Simulation summary

NbS₂ (niobium(IV) sulfide) (R3m, No. 160), free-standing 2D crystal, 4-layer-thick film / r²SCAN+D3(BJ) / theoretical E_g 0.00 eV [expt.: bulk NbS2 (P63/mmc): band gap = 0 eV (a metal, no gap)]